According to r2SCAN+rVV10, YBiB15C11N15H26Te3 (space group P1) has a total magnetic moment per atom of 0.00 μB/atom.
Experimentally, PtSi (Pnma) has a work function of 4.97 eV. At the r2SCAN meta-GGA level, the MnP-type platinum silicide(111) surface shows a work function Φ of 5.14 eV.
According to Boltzmann equation in r2SCAN, Nd4NiSi3O13 (space group P63) (temperature: 300) (remark: without scattering by spins) has a mean κ_lat at T = 300 K obtained by solving the phonon Boltzmann equation with r2SCAN force constants of 1.10 W/mK, a minimum over directions of the lattice thermal conductivity κl at 300 K from r2SCAN Boltzmann transport of 1.10 W/mK and a ratio of largest to smallest principal lattice thermal conductivity at 300 K from the phonon Boltzmann equation at the r²SCAN level of 1.03.
According to Boltzmann equation in the hybrid HSE06, zinc tantalate (ZnTa2O6) (space group P42/mnm) (temperature: 300) has a HSE06 lattice thermal conductivity κ_lat at 300 K, averaged over x, y and z of 4.3 W/mK, a lattice thermal conductivity along the least conductive direction at 300 K (BTE, HSE06) of 3.77 W/mK, a ratio of κL along the most conductive direction to that along the least conductive at 300 K (Boltzmann transport, HSE06) of 1.21, a mean frequency-normalised phonon linewidth at 300 K from HSE06 Boltzmann transport of 4.22 % and a coherence (tunnelling) conductivity normalised to total κL at 300 K (HSE06 + BTE) of 16.01 %.
At the HSE06 hybrid DFT level, Be8GeSi2As2Se7 (space group P-4m2) shows a theoretical lowest direct bandgap of 1.72 eV.
According to HSE06 hybrid DFT, AcTa7O19 (space group P1) has an atomic volume of 13.6 Å3/atom.
According to HSE06 hybrid DFT, BaWNF5 (space group Pmn21) has a theoretical lowest direct bandgap of 5.08 eV, a bandgap calculated with spin–orbit coupling (SOC) of 5.00 eV, a mass density of 5.87 g/cc and an energy above the convex hull of competing phases of 39 meV per atom.
According to r2SCAN meta-GGA, NaBa4Al2B8O18Cl3 (space group P42nm) has a bulk modulus B of 62 GPa.
According to HSE06+D3, AgScP2S6 (space group P-31c) has a theoretical lowest direct bandgap of 2.97 eV, a mass density of 3.35 g/cc and an energy above the convex hull of competing phases of -38 meV per atom.
At the HSE06 hybrid DFT level, In3AlTi2Se10 (space group Cm) shows a theoretical band gap Eg of 1.31 eV.
At the linear response in r2SCAN level, Zr4N3 (space group P4/mmm) shows an electron-phonon coupling strength of 1.08.
According to isotropic Eliashberg theory in r2SCAN, 9R lithium metal has an isotropic Eliashberg Tc (r2SCAN, SOC-corrected where applicable) of 0.2 K.
According to r2SCAN+U, orthorhombic copper(II) tantalate (space group Pmmm) (temperature: 300) (remark: without scattering by spins) has a directionally averaged isotopically pure lattice thermal conductivity κ_lat at 300 K from the Boltzmann transport equation with r²SCAN+U of 9.37 W/mK.
According to r2SCAN meta-GGA, the (100) surface of SrInSn4 (space group Immm) has a work function Φ of 3.83 eV.
According to r2SCAN meta-GGA, TiW3Si8 (space group P4/mmm) has a shear modulus of elasticity of 184 GPa and a tensile modulus of 427 GPa.
At the Boltzmann equation in r2SCAN+rVV10 level, PbSnGeTe3 (space group Cm) shows a relative coherence contribution to the lattice thermal conductivity at 300 K (BTE, r2SCAN) of 18.83 %, a ratio of largest to smallest principal lattice thermal conductivity at 300 K from the phonon Boltzmann equation at the r²SCAN level of 1.49, a minimum over directions of the lattice thermal conductivity κl at 300 K from r2SCAN Boltzmann transport of 0.74 W/mK, an average frequency-normalised phonon linewidth at 300 K (Boltzmann transport, r2SCAN) of 4.07 % and a mean κ_lat at T = 300 K obtained by solving the phonon Boltzmann equation with r2SCAN force constants of 0.91 W/mK.
According to r2SCAN meta-GGA, the (100) surface of Ir2S3 (space group Pbcn) has an ionisation energy of 5.21 eV.
At the r2SCAN+rVV10 level, KAg3Sn4Ge3Si3As12 (space group P1) shows an atomic volume of 24.1 Å3/atom.
According to HSE06 hybrid DFT, ZrNbO3N (space group P21/c) has a ΔHf of -2.71 eV per atom.
At the Boltzmann equation in r2SCAN, with Be's mass set to 65.4 level, BeSnP2 (space group P-4m2) (temperature: 300, grain: 20, mass of: Be, mass: 65.4) shows a direction-averaged κL (20 nm grains, 300 K, r²SCAN phonon BTE, one element's mass changed) of 5.46 W/mK.
At the r2SCAN meta-GGA level, GaGe8As (space group R3m) (temperature: 300) shows a largest eigenvalue of κ_lat (r2SCAN, phonon BTE, T = 300 K) of 44.77 W/mK, a Tr(κL)/3 of the isotopically pure material at 300 K (BTE, r2SCAN functional) of 46.59 W/mK, a four-phonon scattering fraction for heat-carrying modes at 300 K from the Boltzmann transport equation with r2SCAN of 8.3 %, a thermal-conductivity-weighted median phonon mean free path at 300 K from r2SCAN BTE calculations of 216.4 nm, a lattice thermal conductivity κa at 300 K from r2SCAN BTE calculations of 44.77 W/mK and a lattice thermal conductivity along the b axis at 300 K (BTE, r2SCAN) of 44.77 W/mK.
According to r2SCAN meta-GGA, CuScOSe (space group P4/nmm) has a mass density of 5.74 g/cc, an energy above the convex hull of competing phases of 61 meV per atom and an E_coh of 5.34 eV per atom.
In experiments on Al2SiO5 (Pnma), the thermal conductivity is 9.11 W/(m K) (sillimanite, 298 K). At the Boltzmann equation in r2SCAN level, sillimanite (Al2SiO5) (space group Pnma) shows a relative coherence contribution to the lattice thermal conductivity at 300 K (BTE, r2SCAN) of 4.18 %, a ratio of largest to smallest principal lattice thermal conductivity at 300 K from the phonon Boltzmann equation at the r²SCAN level of 2.18, a minimum over directions of the lattice thermal conductivity κl at 300 K from r2SCAN Boltzmann transport of 13.64 W/mK, a mode-averaged phonon linewidth normalized by frequency at 300 K with the r2SCAN meta-GGA of 0.8 % and a mean κ_lat at T = 300 K obtained by solving the phonon Boltzmann equation with r2SCAN force constants of 19.23 W/mK.
At the an optimally tuned hybrid (PBE-based, with a spin-orbit correction) level, B3 beryllium selenide shows a theoretical difference between the minimum direct gap and the fundamental gap with the optimally tuned hybrid functional of 2.07 eV.
At the DFT (PBEsol) level, CaCu5 (space group P6/mmm) shows a total magnetic moment per atom of 0.00 μB/atom.
At the Boltzmann equation in r2SCAN, with Cu's mass set to 23 level, 3R-cuprous aluminate (temperature: 300, grain: 20, mass of: Cu, mass: 23.0) shows an orientation-averaged phonon thermal conductivity at 300 K from the Boltzmann transport equation using r²SCAN and a modified mass for one element of 67.13 W/mK, a largest eigenvalue of κ_lat (r2SCAN, phonon BTE, T = 300 K, one element's mass altered) of 83.00 W/mK, a smallest principal component of the lattice thermal conductivity tensor at 300 K from the Boltzmann transport equation with r²SCAN and a modified mass for one element of 59.19 W/mK, a ratio of maximum to minimum directional lattice thermal conductivity at 300 K from the Boltzmann transport equation with r2SCAN and an altered atomic mass for one element of 1.40, a r2SCAN BTE isotope-pure κph at T = 300 K, averaged over directions, with one element assigned a different mass of 67.66 W/mK and a mean relative phonon linewidth at 300 K (BTE, r2SCAN, one element's mass changed) of 1.28 %.
According to r2SCAN meta-GGA, Mo2Tc5Ge2 (space group P3m1) has a total magnetic moment per atom of 0.00 μB/atom.
According to r2SCANh, Sn4GePI (space group I-4) has a theoretical band gap Eg of 0.22 eV.
At the DD-r2SCANH level, Be2B2O5 (space group Imm2) shows an excess of the smallest direct bandgap over the fundamental bandgap at the DD-r2SCANH level of 0.00 eV.
According to r2SCAN+U, FeInO3 (space group Pnma) has a maximum on-site magnetic moment of 3.95 μ_B, a μ0M of 0.00 T and a lowest energy among non-FM spin configurations, referenced to FM of -183 meV per magnetic atom.
At the r2SCAN meta-GGA level, TiNb3 (space group P2/m) shows a superconducting gap variation across the Fermi surface (r2SCAN, SOC-corrected where applicable) of 23 %, a defect-free London length λL calculated with r2SCAN, including the spin-orbit correction if any of 49 nm, a ξ_clean (r²SCAN, incl. spin-orbit coupling correction, if any) of 14 nm, an electron–phonon coupling constant times mean square phonon energy (r2SCAN, including any spin–orbit correction) of 352 meV² and a logarithmic average phonon frequency ω_log of 14.0 meV.
In the lab, Si (Ia-3) shows a volume of 18.26 Å³/atom (diffraction). At the r2SCAN meta-GGA level, type-II clathrate silicon shows an atomic volume of 23.2 Å3/atom.